Computed values

Within r2SCAN meta-GGA, the lithium lanthanum yttrium telluride Li$_2$LaYTe$_4$ (space group P2/m) is found to have a mean electronic relative permittivity of 7.251 and a long-wavelength refractive index (mean over directions) of 2.693.

Within DFT (PBEsol), the lithium scandium lead oxide LiScPb$_2$O$_6$ (space group R3) (+0.8% uniaxial deformation along [11$\bar{2}$0]) (remark: doubtful) is found to have a mean electronic relative permittivity of 6.302 and a long-wavelength refractive index (mean over directions) of 2.510.

Ba4SeTe3 (space group Cmmm) was studied in N12, where its mean electronic relative permittivity equals 5.767 and its long-wavelength refractive index (mean over directions) equals 2.401.

RbIn2IBr2 (space group I4/mmm) was studied in DFT (PBEsol), where its mean electronic relative permittivity equals 4.920 and its long-wavelength refractive index (mean over directions) equals 2.218.

the cesium potassium gallium chloride CsKGaCl$_5$ (space group Imm2) was studied in r2SCAN+D3(BJ)-ATM, where its mean electronic relative permittivity equals 2.527 and its long-wavelength refractive index (mean over directions) equals 1.590.

Within DFT (PBEsol), PbZn3Se2Te2 (space group Cm) (remark: doubtful) is found to have a mean electronic relative permittivity of 9.516 and a long-wavelength refractive index (mean over directions) of 3.085.

Within DFT (PBEsol), TiSiC$_2$ (space group P3m1) (remark: doubtful) is found to have a mean electronic relative permittivity of 14.05, a mean lattice thermal conductivity at 300 K of 89.33 W/(m K), a lattice thermal conductivity across the c axis at 300 K of 105.5 W/(m K), a lattice thermal conductivity along the c axis at 300 K of 56.89 W/(m K), a mean lattice thermal conductivity at 300 K with a single isotope of each element of 95.60 W/(m K) and a long-wavelength refractive index (mean over directions) of 3.748.

SrAs$_2$S$_4$ (space group P1) was studied in r2SCAN meta-GGA, where its mean electronic relative permittivity equals 5.991 and its long-wavelength refractive index (mean over directions) equals 2.448.

Within BLYP, SrBiAsO$_6$ (space group P312) is found to have a mean electronic relative permittivity of 4.511, a long-wavelength refractive index (mean over directions) of 2.124 and a birefringence (extraordinary less ordinary index) of -0.477.

the cesium rubidium calcium hydride CsRbCaH$_4$ (space group I4mm) (shear strain of +4.5% between the [100] and [001] directions) was studied in DFT-LDA, where its mean electronic relative permittivity equals 3.290 and its long-wavelength refractive index (mean over directions) equals 1.814.

wurtzite CdS (+2% strain along [0001], no Poisson relaxation) was studied in AM05 (remark: doubtful), where its mean electronic relative permittivity equals 6.142 and its long-wavelength refractive index (mean over directions) equals 2.478. As measured, unstrained CdS (P63mc) has an electronic permittivity of 5.24. As measured, unstrained CdS (greenockite, P63mc) has a refractive index of 2.506 (at 589 nm, anisotropic crystal).

KNaCa$_2$I$_2$Br$_4$ (space group Amm2) was studied in r2SCAN+D4, where its mean electronic relative permittivity equals 3.089 and its long-wavelength refractive index (mean over directions) equals 1.757.

the cesium indium bromide CsInBr$_2$ (space group R$\bar{3}$m) (+2.25% biaxial strain in (0001), no Poisson relaxation) was studied in r2SCAN meta-GGA, where its mean electronic relative permittivity equals 3.317, its long-wavelength refractive index (mean over directions) equals 1.821 and its birefringence (extraordinary less ordinary index) equals -0.094.

La2O3 (space group Pnma) was studied in r2SCAN+D3(BJ)-ATM, where its mean electronic relative permittivity equals 4.719 and its long-wavelength refractive index (mean over directions) equals 2.172. In the lab, La2O3 (P-3m1) shows an electronic permittivity of 4 (refractive index squared). In the lab, La2O3 (phase not stated) shows a refractive index of 1.88 (at 525 nm, approximate, for 500-550 nm).

Within DFT (PBEsol), Cd$_2$BrCl$_5$ (space group C2) is found to have a mean electronic relative permittivity of 2.980 and a long-wavelength refractive index (mean over directions) of 1.726.

Within r2SCAN+D3(BJ), AlGaSb$_2$O$_8$ (space group P2) is found to have a mean electronic relative permittivity of 3.954 and a long-wavelength refractive index (mean over directions) of 1.988.

Within DFT (PBEsol), SrMg$_2$PAs (space group Cm) is found to have a mean electronic relative permittivity of 8.438 and a long-wavelength refractive index (mean over directions) of 2.905.

Within DFT (PBEsol), BeCdSi$_2$As$_4$ (space group I$\bar{4}$) (remark: doubtful) is found to have a mean electronic relative permittivity of 12.64 and a long-wavelength refractive index (mean over directions) of 3.555.

Within DFT (PBEsol), the lead tantalum oxide PbTa$_2$O$_6$ (space group P4/mmm) (+2.25% uniaxial deformation along [001]) is found to have a mean electronic relative permittivity of 6.110, a long-wavelength refractive index (mean over directions) of 2.472 and a birefringence (extraordinary less ordinary index) of -0.095.

Within r2SCAN+D3(BJ)-ATM, Be$_2$Zn$_2$TeSe$_3$ (space group Pm) is found to have a mean electronic relative permittivity of 6.347 and a long-wavelength refractive index (mean over directions) of 2.519.

Within AK13, NaCd2AlS4 (space group I-42m) is found to have a mean electronic relative permittivity of 3.922, a long-wavelength refractive index (mean over directions) of 1.980 and a birefringence (extraordinary less ordinary index) of -0.040.

Rb$_2$Au$_2$SeS$_3$ (space group Amm2) was studied in r2SCAN meta-GGA, where its mean electronic relative permittivity equals 5.929 and its long-wavelength refractive index (mean over directions) equals 2.435.

Within DFT (PBEsol), Al2VAsO8 (space group F-43m) is found to have a mean electronic relative permittivity of 3.923, a long-wavelength refractive index (mean over directions) of 1.981 and a birefringence (extraordinary less ordinary index) of 0.000.

Within DFT (PBEsol), Ca2AsF (space group Pmmn) (remark: doubtful) is found to have a mean electronic relative permittivity of 6.975 and a long-wavelength refractive index (mean over directions) of 2.641.

Within DFT (PBEsol), Rh$_4$SbAs$_3$Se$_4$ (space group R3) (remark: doubtful) is found to have a mean electronic relative permittivity of 21.88 and a long-wavelength refractive index (mean over directions) of 4.678.

Within r2SCAN meta-GGA, the rubidium lithium cadmium oxide RbLiCdO$_2$ (space group P3m1) is found to have a mean electronic relative permittivity of 3.732 and a long-wavelength refractive index (mean over directions) of 1.932.

Within r2SCAN+D3(BJ), the zinc hafnium oxide ZnHfO$_3$ (space group Pnma) is found to have a mean electronic relative permittivity of 4.596 and a long-wavelength refractive index (mean over directions) of 2.144.

Within r2SCAN meta-GGA, cubic SnHfO$_3$ is found to have a mean electronic relative permittivity of 6.855, a long-wavelength refractive index (mean over directions) of 2.618 and a birefringence (extraordinary less ordinary index) of 0.000.

BaSrScSbO$_6$ (space group F$\bar{4}$3m) was studied in r2SCAN+D3(BJ), where its mean electronic relative permittivity equals 4.032, its long-wavelength refractive index (mean over directions) equals 2.008 and its birefringence (extraordinary less ordinary index) equals 0.000.

Within DFT (PBEsol), the cesium gold antimonide Cs$_2$AuSb (space group Cmcm) (remark: doubtful) is found to have a mean electronic relative permittivity of 7.522 and a long-wavelength refractive index (mean over directions) of 2.743.

KNaLiAlH$_6$ (space group F$\bar{4}$3m) was studied in r2SCAN meta-GGA, where its mean electronic relative permittivity equals 3.305, its long-wavelength refractive index (mean over directions) equals 1.818 and its birefringence (extraordinary less ordinary index) equals 0.000.

SnS2 (space group Pna21) was studied in r2SCAN+D3(BJ)-ATM, where its mean electronic relative permittivity equals 5.391 and its long-wavelength refractive index (mean over directions) equals 2.322. Experimentally, SnS2 (P-3m1) has an electronic permittivity of 7.6 (in the basal plane) and a refractive index of 2.85 (in the basal plane).